Simulation summary

TiTe2 [R3m] by HSE06+D3(BJ) => calculated band gap 0.0 eV; vs expt.: TiTe2 (P-3m1): band gap 0 eV (metallic, no gap)
HgSe [C2, No. 5] by evGW0@PBEsol => calculated band gap 1.4 eV; vs expt.: HgSe (F-43m): band gap 0.0 eV (zero-gap material)
In₂Ga₂Sb₃As [C2, No. 5] by HSE => calculated band gap 0.4 eV
Ca₂BN₂Cl [R3̄m, No. 166] by PBE0 => calculated band gap 4.9 eV; vs expt.: Ca2BN2Cl (Pnma): band gap 3.99 eV (powder, diffuse reflectance)
GaSBr [Pmn2₁, No. 31] by HSE06+D3 => calculated band gap 3.4 eV
VAu₄ [I4/mmm, No. 139], -1.5% biaxial strain in the (001) plane by rSCAN => calculated band gap 0.0 eV
Nb₄ZnSiC₂ [P6̄m2, No. 187], on the lattice of Nb4ZnAlC2 by r²SCAN => calculated band gap 0.0 eV
Al₃PSb₂ [P3m1, No. 156] by HISS+SOC => calculated band gap 0.8 eV
Sn₂Pt₂S₆TeSe [Cm, No. 8] by GW (G0W0@r2SCAN) => calculated band gap 1.5 eV
MnPt₈ [I4/mmm, No. 139] by GGA-PBEsol => calculated band gap 0.0 eV
NaBiTe2 [R3m] by RS-DDH+SOC => calculated band gap 0.7 eV
Sn3S2Se2Te2 [P3m1], on the lattice of Pt3S2Se2Te2 by rev-vdW-DF2 => calculated band gap 0.0 eV
Cs₂SrCdCl₆ [Fm3̄m, No. 225], +1.6% biaxial strain in the (110) plane by HSE => calculated band gap 5.4 eV
CsLiZnF₆ [P312, No. 149] by HSE => calculated band gap 0.0 eV
SrLi₂GeS₂Se₂ [C2, No. 5], -2% biaxial strain in the (001) plane by RS-DDH => calculated band gap 3.0 eV
Mg₃Mn₃Se₄Te₂ [P3m1, No. 156] by HSE (remark: not the ground state) => calculated band gap 1.4 eV